DFT results

formula; space group; case; method; remark; result; experimental value
GaAl2AsSb2; P3m1; -; PBE; -; enthalpy of formation -0.2 eV atom⁻¹; -
GaAlO3; R-3; neutral Ga vacancy, relative to the pure elements, supercell of 40 atoms; LDA; doubtful: it includes the strain energy of another functional's geometry; energy of formation 9.7 eV; -
TiHf2NbSi4; Pmmm; -; PBEsol; -; mean density of states in a window of roughly ±0.4 eV centred on E_F 0.505 states/eV per atom; -
1T-HfSe2; -; 2D sheet, 2 layers thick; HSE06@PBE; -; computed E_g (direct) 2.366 eV; bulk HfSe2 (1T, P-3m1): smallest direct gap 2.02 eV (reflectivity)
calcite-type FeCO3; -; N dopant on an O site, 4.17% N substitution; PBEsol; doubtful; "mean density of states in a window of roughly ±0.4 eV centred on E_F 0.585 states/eV per atom; near-E_F spin polarization -97.22 %"; -
W3Ge2Si4; C2/m; -; PET-OMat-S (machine-learned potential); -; lowest zone-center optical phonon frequency (negative if imaginary) 106.8 cm^-1; -
In2O3; Pbcn; (100) surface plane, film thickness 4.0 Å; PBEsol; -; electron affinity 5.1 eV; In2O3 (Ia-3): electron affinity 4.45 eV
LiInSe2; Pna21; (010) surface plane, film thickness 12.8 Å; PBE+D3; -; ionization potential (IP) 6.0 eV; -
TiTaGe2Si2; C2; (100) surface plane, film thickness 4.3 Å; r2SCAN; -; work function 4.4 eV; -
TaW; C2/m; (100) surface plane, film thickness 6.4 Å; PBEsol; -; mean density of states in a window of roughly ±0.2 eV centred on E_F 1.182 states/eV per atom; -
HfZrN2; P4/mmm; -; MS2; -; "mean density of states in a window of roughly ±0.4 eV centred on E_F 0.307 states/eV per atom; mixing energy relative to ZrN and HfN in the Fm-3m structure 5.418 meV per atom"; -
LiH2OCl; Cmcm; -; PBEsol; -; static relative permittivity 9; -
Ge2SiN4; Cc; Ga dopant on a Ge site (site 1 of 2), substituted fraction x = 1/8; PBE+D3(BJ); -; "computed largest spacing between adjacent energy levels near the Fermi level 2.348 eV; computed E_LUMO − E_HOMO 0.000 eV"; -
AuCuSnBi; P3m1; neutral Au vacancy, 36 atoms/cell; r2SCAN; -; mean density of states in a window of roughly ±0.4 eV centred on E_F 0.392 states/eV per atom; -
Al2AsSb; Cm; neutral Sb vacancy (site 1 of 2), 32-atom cell, from the pure elements; r2SCAN; doubtful: it includes the strain energy of another functional's geometry; energy of formation 3.9 eV; -
MnFeNi2; I-4m2; -; MEAM (force field); "not the ground state; without LO-TO splitting"; highest Γ-point phonon frequency 267 cm^-1; -
Th2Sn3Bi3; R-3m; Al dopant on a Sn site, substituted fraction x = 1/12; r2SCAN; -; substitution energy 0.3 eV; -
WSSe; P-3m1; 2D sheet, 3 layers thick; HSE06@PBE; -; computed band-gap energy 1.4 eV; WSSe (P3m1): optical gap 1.89 eV (film, 1 layer, 4 K, reflectance contrast and photoluminescence)
CoSi2; I4/mmm; Al substituting for Si, under -1.2% of biaxial strain in the (001) plane, 1 in 16; PBE; -; mean density of states in a window of roughly ±0.4 eV centred on E_F 0.403 states/eV per atom; -
In3GaN4; P3m1; -; PBEsol; -; "unit cell dimension a 3.442 Å; c 11.22 Å; ρ_calc 6.780 g cm⁻³; mean nearest-neighbor separation 2.070 Å; avg. distance from Ga to its 4 NNs 2.031 Å"; -
Ta2WMoC4; C2; N dopant on a C site (next to 2 Mo, 3 Ta and 1 W), substituted fraction x = 1/12; PBEsol; -; substitution energy -2.0 eV; -
ordered Mg2Si0.5Ge0.5; R-3m; Li dopant on a Mg site (next to 1 Ge and 3 Si), biaxial ε_∥ = +1.6% in (0001) ({111} in cubic indices), 6.25% Li; PBE; -; computed E_LUMO − E_HOMO 0.000 eV; -
NbWS2Se2; P3m1; -; GFN1-xTB (tight binding); -; "mean density of states in a window of roughly ±0.4 eV centred on E_F 0.522 states/eV per atom; C11 139.0 GPa; C12 34.17 GPa; C13 16.19 GPa; C33 93.34 GPa; C44 -2.91 GPa"; -
K2MoO4; Fd-3m; -; r2SCAN; -; "computed largest spacing between adjacent energy levels near the Fermi level 4.989 eV; computed E_LUMO − E_HOMO 4.989 eV"; -
Sc3B5As7P; Pm; -; PBEsol; -; computed band-gap energy 0.0 eV; -
TiPtSe4; P-3m1; Ta dopant on a Ti site, substituted fraction x = 1/4; rev-vdW-DF2; doubtful: it includes the strain energy of another functional's geometry; substitution energy 1.1 eV; -
Ga2AlN3; Imm2; (010) surface, 14.2 Å film; PBEsol; -; "mean nearest-neighbor separation 1.892 Å; height difference between the highest and lowest nuclei in the film 12.57 Å; shortest interatomic distance 1.838 Å"; -
BaSrZn2O2S2; Amm2; -; HSEsol; -; computed band-gap energy 3.3 eV; -
Mg2SnGeN4; Pc; -; PBE; -; "unit cell dimension a 5.382 Å; b-axis length 6.819 Å; c 5.743 Å; conventional-cell β 90.02 degrees"; -
CsAg3S2; C2/m; (100) surface plane, film thickness 7.3 Å; r2SCAN; -; surface energy σ 0.5 J/m²; -
Sc3In5BAl3N12; P31m; -; r2SCAN+D3(BJ)-ATM; -; m_e* 0.21 m₀; -
MgCdSSe; R3m; -; HSE06; -; computed band-gap energy 2.8 eV; -